DFT results

According to PBEsol, NbGeCSi in P3m1 has a ρ of 5.294 g/cc, a mean nearest-neighbour distance of 2.080 Å, an a-axis length of 3.667 Å, a c lattice constant of 5.538 Å and an average distance from the Nb site to its 3 nearest neighbors of 2.123 Å. According to PBE+D3(BJ), HfPtSe₂Te₂ in Pm has a ρ of 8.923 g/cc, a mean nearest-neighbour distance of 2.623 Å, an a-axis length of 6.130 Å, a length of lattice vector b of 3.837 Å, a c lattice constant of 6.226 Å and a lattice angle β of the conventional cell of 91.15 degrees. At the LDA level, Ta₂Nb₄C₃ in Cm shows a ρ of 10.51 g/cc, a mean nearest-neighbour distance of 2.165 Å, an a-axis length of 11.18 Å, a length of lattice vector b of 3.088 Å, a c lattice constant of 7.263 Å and a lattice angle β of the conventional cell of 104.0 degrees. According to LDA, Hg₄SSe₂Te in Amm2 has a ρ of 8.118 g/cc, a mean nearest-neighbour distance of 2.599 Å, an a-axis length of 4.324 Å, a length of lattice vector b of 8.667 Å, a c lattice constant of 12.22 Å and an average distance from the Hg site to its 4 nearest neighbors of 2.652 Å. Experimentally, Cr3Ga (Pm-3n) has a = 4.645 Å (Cr3Si type). According to PBE, Cr₃Ga in Pm3̄n has a ρ of 7.745 g/cc, a mean nearest-neighbour distance of 2.363 Å, an a-axis length of 4.591 Å and an average distance from the Cr site to its 14 nearest neighbors of 2.668 Å. According to PBE, SrAg4CdO4 in C2 has a ρ of 6.080 g/cc, a mean nearest-neighbour distance of 2.126 Å, an a-axis length of 8.893 Å, a length of lattice vector b of 9.164 Å, a c lattice constant of 6.341 Å and a lattice angle β of the conventional cell of 132.7 degrees. According to PBE, AgAsS in Pnma has a ρ of 4.915 g/cc, a mean nearest-neighbour distance of 2.353 Å, an a-axis length of 12.05 Å, a length of lattice vector b of 3.983 Å, a c lattice constant of 6.049 Å and an average distance from the Ag site to its 4 nearest neighbors of 2.574 Å. In experiments on TaRu (P4/mmm), the density is 14.83 g/cm³ (L1_0) and a = 3.053, c = 3.389 Å (diffraction). At the PBE level, tetragonal TaRu shows a ρ of 14.64 g/cc, a mean nearest-neighbour distance of 2.757 Å, an a-axis length of 3.056 Å, a c lattice constant of 3.425 Å and an average distance from the Ta site to its 14 nearest neighbors of 2.938 Å. At the PBEsol level, EuMn₂P₂ in P3̄m1 shows a ρ of 6.582 g/cc, a mean nearest-neighbour distance of 2.369 Å, an a-axis length of 3.746 Å, a c lattice constant of 6.723 Å and an average distance from the Eu site to its 6 nearest neighbors of 2.875 Å. At the PBEsol level, Hg₂Zn₂As₂BrCl in P3m1 shows a ρ of 6.302 g/cc, a mean nearest-neighbour distance of 2.502 Å, an a-axis length of 4.156 Å, a c lattice constant of 14.04 Å and an average distance from the As site to its 4 nearest neighbors of 2.437 Å. According to r²SCAN, TiNbN₂ in Pmm2 has a ρ of 6.789 g/cc, a mean nearest-neighbour distance of 2.179 Å, an a-axis length of 2.785 Å, a length of lattice vector b of 2.921 Å, a c lattice constant of 5.074 Å and an average distance from the Nb site to its 6 nearest neighbors of 2.203 Å. According to PBE+D3(BJ), NbReS2Se2 in P3m1 has a ρ of 7.352 g/cc, a mean nearest-neighbour distance of 2.466 Å, an a-axis length of 3.312 Å, a c lattice constant of 11.92 Å and an average distance from the Re site to its 6 nearest neighbors of 2.459 Å.